Within HSE06, the Pb3Sn2SSe4 (11-20) surface (space group R3m, #160) (8.5 Å thick film) is found to have a calculated smallest direct gap of 1.566 eV.
Within PET-MAD-S 1.6 (machine-learned potential), a (110) slab of indium monoarsenide (InAs) (6.6 Å thick film) is found to have a surface energy of 0.6 J/m2. Measurements on the (110) surface of InAs (F-43m) find a surface energy of 0.43 J/m² (single crystal, (110) face, indentation).
A thin film exposing the (101) face of Al2Cu (~10 Å thick, outermost Cu replaced by Pt) was studied in r²SCAN, where its work function equals 4.7 eV.
Within LDA, the Ge5STe4 (010) surface (space group Cm, #8) (4.1 Å thick film) is found to have a mean distance to the nearest neighbour of 2.630 Å, a distance between the film's outermost nuclei of 2.367 Å and a shortest distance between two atoms of 2.379 Å.
Pb2SSe (space group R-3m, #166) was studied in PBE, where its calculated widest gap near the Fermi level equals 0.394 eV and its calculated gap between filled and empty levels equals 0.394 eV. In experiments on PbS0.5Se0.5 (alloy, Fm-3m), the band gap is 0.33 eV (300 K).
Within PET-OMat-S (machine-learned potential), bcc caesium is found to have an elastic constant C11 of -3.81 GPa, an elastic constant C12 of 5.50 GPa and an elastic constant C44 of -5.41 GPa. In experiments on it, the C11 is 2.5 GPa (bcc, 298 K), the C12 is 2.1 GPa (bcc, 298 K) and the C44 is 1.5 GPa (bcc, 298 K).
Within r²SCAN, the (001) surface of rock-salt YAs (space group Fm-3m) (23.0 Å film) is found to have a mean distance to the nearest neighbour of 2.889 Å, a distance between the film's outermost nuclei of 20.50 Å and a shortest distance between two atoms of 2.822 Å.
The (001) surface of rock-salt ZnO (space group Fm-3m) (17.1 Å film) was studied in r²SCAN, where its electron affinity equals 3.9 eV. As measured, ZnO (wurtzite, P63mc) has an electron affinity of 4.35 eV.
The (010) surface of Fe3Co (space group Immm) (5.9 Å film) was studied in r²SCAN (remark: doubtful: it includes the strain energy of another functional's geometry), where its surface energy equals 2.6 J/m2.
the YZnAsO (100) surface (space group P4/nmm, #129) (5.9 Å thick film) was studied in PBE, where its electron affinity equals 3.2 eV.
Within PBE, the Zn3SSe2 (11-20) surface (space group P3m1, #156) (4.0 Å thick film) is found to have a calculated band gap of 2.5 eV.
Within PBE, the (001) surface of CdSnO3 (space group C2/m) (14.4 Å film) is found to have a surface energy of 0.8 J/m2.
Within LDA, As substituting for Te (next to 3 Ga) in Ge2SbGaTe5 (space group P3m1) (20% As) is found to have a density of states within about 0.4 eV of the Fermi level of 0.376 states/eV per atom.
A sheet of VPt3Se8 (space group P-3m1) (2 layers) was studied in PBE+D3(BJ), where its mean distance to the nearest neighbour equals 2.502 Å, its height between the outermost atoms equals 7.808 Å and its mean spacing of the layers equals 5.062 Å.
A two-dimensional crystal of yttrium monochloride (YCl) (space group R-3m, #166) (layer number N = 1) was studied in PBE+D3(BJ), where its work function equals 4.8 eV.
Within PBEsol, Tl4Al4P4SbAs3 (space group P3m1, #156) is found to have an energy of formation of -0.1 eV/atom.
Ge substituting for Sb (next to 4 In) in In4AlN2Sb3 (space group Cm) (1 in 9) was studied in PBE, where its substitution energy equals 0.2 eV.
A (10-10) slab of indium metal (In) (space group P63/mmc, #194) (5.7 Å thick film) was studied in PBEsol, where its surface energy equals 0.4 J/m2. When In (I4/mmm) is measured, the mean surface energy is 0.63 J/m² (generally measured just below melting point).
A substitutional P impurity at the S site (P_S) (site 3 of 3) in TiSnS3Te (space group P3m1, #156) ((0001) biaxial strain ε_∥ = -0.5% (ordered-cell indexing), 16.7% P) was studied in LDA, where its density of states within about 0.4 eV of the Fermi level equals 0.326 states/eV per atom.
Within PBEsol, the In4GaAs5 (11-20) surface (space group R3m, #160) (6.4 Å thick film) is found to have a mean distance to the nearest neighbour of 2.575 Å, a distance between the film's outermost nuclei of 4.848 Å and a shortest distance between two atoms of 2.425 Å.
A substitutional Sb impurity at the Ge site (Sb_Ge) in GeSi7 (space group R3, #146) (sublattice concentration 1/4) was studied in PBE, where its density of states within about 0.4 eV of the Fermi level equals 0.186 states/eV per atom.
Within SevenNet-0 (machine-learned potential), LaYTa2O8 (space group Cm, #8) is found to have an energy of formation of -3.2 eV/atom.
Within PBE, Ni substituting for Li in antifluorite Li2S (space group Fm-3m) (1 in 32) is found to have a lattice constant a of 5.687 Å, a mean distance from the doped site to its 4 nearest neighbours of 2.414 Å and a change in volume per atom of -0.700 %.
A substitutional Bi impurity at the Si site (Bi_Si) (site 3 of 5) in PbSi5Ge6 (space group P3m1, #156) (dopant: Bi, 20%) was studied in r²SCAN, where its mean distance from the doped site to its 4 nearest neighbours equals 2.726 Å and its change in volume per atom equals 12.78 %.
Within LDA, Li2SiGeO5 (space group Cc, #9) is found to have a volume of 12 Å³/atom.
Within PBE, the Cr3Te2Se (11-20) surface (space group P-6m2, #187) (7.6 Å thick film) is found to have a calculated band gap of 0.0 eV.
A sheet of InGa3Se4 was studied in HSE06, where its calculated widest gap near the Fermi level equals 2.621 eV and its calculated gap between filled and empty levels equals 2.621 eV.
A neutral Ir-on-vanadium antisite (Ir_V) in Cu3Au-type VIr3 (32-atom supercell) was studied in r²SCAN, where its mean outward shift of the defect site's first shell of neighbours equals 0.017 Å and its largest shift of a host atom equals 0.017 Å.
Within HSE06@PBE, the Ga2AlSb3 (100) surface (space group I-4m2, #119) (6.6 Å thick film) is found to have a calculated band gap of 0.6 eV.
TiSi2O6 (space group C2) was studied in PET-OMat-S (machine-learned potential), where its volume equals 15 Å³/atom.
Cu2AlN2I (space group I-4m2) was studied in PBE+D3(BJ) (remark: doubtful: it includes the strain energy of another functional's geometry), where its energy of formation equals -0.1 eV/atom.
Within PW91, a neutral Ga-on-Sc antisite (Ga_Sc) in Sc2InGaO6 (space group P-3m1, #164) (supercell size: 30 atoms, reference: pure elements) (remark: doubtful: it includes the strain energy of another functional's geometry) is found to have a defect formation energy of 3.9 eV.